Simulation summary

We ran DFT-PBE on hexagonal AlHf₄ScN₂ (P6̄m2) and found that its DOS(EF) is 0.550 states/eV per atom.
We ran PBE+D3(BJ) on trigonal Ti₄HfSe₁₀ (P3̄m1) ((0001) plane strained biaxially by +1.6%) and found that its energy relative to the unstrained structure is 3.902 meV/atom and its mean in-plane normal stress in the tension-positive convention is 2.061 GPa.
When monoclinic HfO₂ (P2₁/c) is calculated with DFT-PBEsol (remark: without LO-TO splitting), the highest-frequency Γ mode without LO–TO splitting is 768 cm^-1. In the lab, HfO2 (P21/c) shows a highest zone-centre phonon of 774 cm⁻¹ (monoclinic, highest Raman-active mode, Raman spectroscopy).
We ran DFT-PBEsol on rhombohedral Zr₃HfCN₃ (R3m) (uniaxial [11̄00] strain of +1%) and found that its atomic volume is 12.0 Å3/atom.
We ran DFT-PBEsol on tetragonal PbSnS₂ (P4/mmm) (+3% shear deformation between [110] and [001]) and found that its avg. NN distance rNN is 2.913 Å, its shortest bond length from Pb to its first coordination sphere is 2.913 Å and its largest Pb–ligand distance in the first coordination shell is 2.914 Å.
When rhombohedral ZnCdSeTe (R3m) is calculated with DFT-PBEsol, the a is 4.300 Å, the c-axis length is 21.02 Å, the mass per unit volume is 5.687 g/cm³ and the avg. NN distance rNN is 2.537 Å.
We ran PET-MAD-S 1.6 (machine-learned potential) on PbCdTe2 (P4/mmm) and found that its atomic volume is 31.8 Å3/atom.
When orthorhombic VCa₃N₃ (Cmcm) is calculated with DFT-PBEsol, the calculated Eg^dir is 1.014 eV.
When Au3PS3 (R3c) is calculated with PET-OMat-S (machine-learned potential), the ΔEf is -0.07 eV per atom.
We ran DFT-PBE on orthorhombic IrTbSi₂ (Immm) (uniaxial [100] strain of -3%, laterally clamped) (remark: doubtful: the cells may be in different spin or electronic states, so their differences needn't come from the stated change) and found that its near-Fermi-level density of states (DOS, window half-width ≈ 0.4 eV) is 1.316 states/eV per atom, its spin polarization near the Fermi level is -73.11 %, its max. atomic spin moment ms is 5.960 Bohr magnetons and its energy relative to the unstrained structure is 12.69 meV/atom.
We ran DFT-PBEsol on tetragonal PtIr (P4/mmm) and found that its lowest Γ-point phonon frequency excluding acoustic modes (imaginary reported as negative) is 141.5 cm^-1.
When rhombohedral InCdGaO₄ (R3m) is calculated with DFT (LDA), the harmonic mean of the directional hole effective masses is 1.032 mₑ.
When orthorhombic Ti₂LaKO₆ (Pmm2) is calculated with DFT-PBEsol (remark: doubtful), the harmonic mean of the directional hole effective masses is 1.184 mₑ.
We ran DFT-PBEsol on a two-dimensional (2D) nanosheet of CdBrI and found that its lowest Γ-point phonon frequency excluding acoustic modes (imaginary reported as negative) is 61.85 cm^-1.
When trigonal Ge₅Si₇ (P3m1) (uniaxial [11̄00] strain of -2%) is calculated with Tersoff (force field), the atomic volume is 20.8 Å3/atom.
We ran DFT-PBE on MnGa2Al (Fm-3m) (remark: not the ground state) and found that its mass per unit volume is 5.574 g/cm³, its avg. NN distance rNN is 2.777 Å, its a is 6.413 Å and its Ga-site bond length averaged over the 8 nearest neighbours is 2.777 Å.
We ran SevenNet-l3i5 (machine-learned potential) on wolframite WNiO₄ (remark: not the ground state) and found that its atomic volume is 11.2 Å3/atom. In the lab, it shows a volume of 10.65 Å³/atom (diffraction).
When CdHgSSe (P3m1) is calculated with DFT-PBE, the atomic volume is 27.7 Å3/atom.
We ran DFT-PBEsol on rhombohedral Al₄Ni₃Co (R3) and found that its atomic volume is 11.9 Å3/atom.
When Na2MoO4 (Fd-3m) (-1.5% biaxial strain in the (111) plane) is calculated with GLLB-SC, the calculated band gap is 6.70 eV. As measured, unstrained Na2MoO4 (Fd-3m) has an optical gap of 4.57 eV (absorption edge from [F(R)hv]^2 plot, UV-Vis diffuse reflectance).
When tetragonal TiSnSr₂O₆ (P4/mmm) is calculated with DFT-PBEsol, the calculated band gap is 1.89 eV.
When rhombohedral GaBAs₂ (R3m) is calculated with PBEsol+D3, the atomic volume is 18.1 Å3/atom.
We ran rVV10 on a two-dimensional (2D) nanosheet of GeSb₂S₂Te₂ (remark: doubtful) and found that its EA is 5.58 eV.
We ran HSE06@PBE on orthorhombic BaCsI₃ (Pnma) (uniaxial [001] strain of -2.25%) and found that its calculated Eg^dir is 4.703 eV.